First-principles data

CdZn3O4 (P63mc) by DFT-r2SCAN → volume 12.8 Å³ per atom
triclinic PtMg23N16 (P1) by r²SCANh → net magnetic moment 0.00 μB per atom
beta-AgI by DFT-HSE06 → calculated band gap 2.53 eV [experiment: band gap = 2.8 eV (wurtzite, 300 K)]
TaMoO4 (Cmmm) by r²SCAN+U → largest atomic moment 1.72 μB, magnetisation 0.00 T, lead of parallel spins over the best other order -72 meV per magnetic atom
monoclinic Mg5Ca3F16 (P2/c) by r²SCAN+rVV10 → bulk modulus 96 GPa
columbite Nb2MgO6 by TASK → calculated excess of the least direct gap over the band gap in TASK 0.00 eV
trigonal TaPbO2N (P31) by DFT-r2SCAN → bulk modulus 127 GPa
monoclinic HfAg2I2Cl4 (P2/c) by G₀W₀@r²SCAN (with r²SCAN's spin-orbit coupling added) → calculated least direct gap by G0W0 with spin-orbit coupling 3.03 eV, calculated excess of the least direct gap over the band gap by G0W0 with spin-orbit coupling 0.00 eV
monoclinic Th2Al6La3CaO18 (C2) by DFT-r2SCAN → density 7.05 g/cm³, cohesive energy 6.82 eV/atom, states at Fermi level 0.125 per eV per atom
orthorhombic Sr3GeO (Pnma), interstitial H atom by the study of a defect (r²SCAN+rVV10, against HSE06's band edges) → defect's formation energy in mid-gap, under the growth that favours it 0.98 eV
orthorhombic MgBa2S3 (Pnma) by HSEsol → formation energy -2.10 eV per atom
trigonal CdCl2 (P-3m1) by G₀W₀@r²SCAN → calculated band gap by G0W0 5.98 eV [experiment: CdCl2 (R-3m): band gap = 6.4 eV (single crystal, near-normal-incidence reflectance)]